Simulation summary

According to optB88-vdW, Zn4LaLiGe4 in P4mm, tetragonal has a density of states within about 0.2 eV of the Fermi level of 0.196 states/eV per atom.
According to PBEsol, Au in Im-3m has a density of states within about 0.2 eV of the Fermi level of 0.281 states/eV per atom, a mean Fermi velocity of 14.07 10⁵ m/s, an elastic constant C11 of 168.1 GPa, an elastic constant C12 of 178.2 GPa and an elastic constant C44 of 72.51 GPa.
At the PBE level, Pt2CuAl in P4/mmm (+3.6% uniaxial strain along [001]) shows a density of states within about 0.2 eV of the Fermi level of 0.220 states/eV per atom.
At the PBEsol level, HgRu3C in Pm-3m, cubic (uniaxial strain ∥ [110]: -3%, transverse dimensions constant) shows a density of states within about 0.2 eV of the Fermi level of 1.283 states/eV per atom, an energy relative to the unstrained cell of 17.58 meV/atom and a uniaxial stress, positive in tension of -14.90 GPa.
As measured, VYO3 (Pnma) has an ordered moment of 1.72 μB (for V, at 10 K, by neutron diffraction, on a single crystal). According to PBE, VYO3 in Imma, orthorhombic (uniaxial strain ∥ [010]: +2%, transverse dimensions constant) has a density of states within about 0.2 eV of the Fermi level of 0.530 states/eV per atom, a spin polarisation near the Fermi level of 99.99 % and a largest spin moment on one atom of 1.783 μB.
According to AM05, Zr2CN in C2/m, monoclinic (+2.4% isotropic strain within the (001) plane) has a density of states within about 0.2 eV of the Fermi level of 0.267 states/eV per atom, an energy relative to the unstrained cell of 23.42 meV/atom and a mean in-plane stress, positive in tension of 12.14 GPa.
According to r2SCAN, TiVC2 in R-3m has a density of states within about 0.2 eV of the Fermi level of 0.407 states/eV per atom and a mean Fermi velocity of 4.221 10⁵ m/s.
At the PBEsol level, Pb4C3Ge in P-4m2, tetragonal (+1% isotropic strain within the (001) plane) shows a density of states within about 0.2 eV of the Fermi level of 0.175 states/eV per atom and a mean in-plane stress, positive in tension of 0.956 GPa.
According to MS2, CdMgNa4 in I422, tetragonal has a density of states within about 0.2 eV of the Fermi level of 0.454 states/eV per atom.
At the PBE level, orthorhombic tungsten diphosphide (uniaxial strain ∥ [100]: +2.4%, transverse dimensions constant) shows a density of states within about 0.2 eV of the Fermi level of 0.189 states/eV per atom.
According to LDA (VWN), a two-dimensional structure of PbGeSe2Te has a density of states within about 0.2 eV of the Fermi level of 0.771 states/eV per atom.
At the RPBE level, PbMg3S4 in Pm-3m, cubic shows a density of states within about 0.2 eV of the Fermi level of 0.015 states/eV per atom.
At the PBEsol level, Os2ThB2 in Fddd, orthorhombic (+1% isotropic strain within the (010) plane) shows a density of states within about 0.2 eV of the Fermi level of 0.306 states/eV per atom, an energy relative to the unstrained cell of 3.614 meV/atom and a mean in-plane stress, positive in tension of 3.848 GPa.
At the optB88-vdW level, Nb4TaN5 in C2/m, monoclinic shows a density of states within about 0.2 eV of the Fermi level of 0.401 states/eV per atom.
According to r2SCAN, TiZrSi2 in Pmc21, orthorhombic (uniaxial strain ∥ [001]: +2%, transverse dimensions constant) has a density of states within about 0.2 eV of the Fermi level of 0.287 states/eV per atom, an energy relative to the unstrained cell of 4.393 meV/atom and a uniaxial stress, positive in tension of 4.388 GPa.
At the PW91 level, WTiN2 in P3m1, trigonal shows a density of states within about 0.2 eV of the Fermi level of 0.227 states/eV per atom and a mean Fermi velocity of 2.530 10⁵ m/s.